Simulation summary

YBr3 (P63/m) by r²SCAN -> high-frequency dielectric constant ε∞ (r2SCAN) 3.96
zinc-blende BeSe (F-43m) by r²SCAN -> high-frequency dielectric constant ε∞ (r2SCAN) 5.57; vs expt.: electronic permittivity = 6.1
Sr2HgO2Cl2 (C2/m) by r²SCAN -> high-frequency dielectric constant ε∞ (r2SCAN) 3.33
ZnInGaSe4 (I-4) by r²SCAN -> high-frequency dielectric constant ε∞ (r2SCAN) 6.84
NaLaSe2 (R-3m) by r²SCAN -> high-frequency dielectric constant ε∞ (r2SCAN) 5.37
MgHg(CO3)2 (R-3) by r²SCAN -> high-frequency dielectric constant ε∞ (r2SCAN) 3.34
bismuth telluride (R3m) by r²SCAN -> high-frequency dielectric constant ε∞ (r2SCAN) 23.08; vs expt.: Bi2Te3 (phase not stated): electronic permittivity = 85 (in the basal plane, 15 K, infrared reflectance)
MgCd(SCN)4 (Pc) by r²SCAN -> high-frequency dielectric constant ε∞ (r2SCAN) 2.69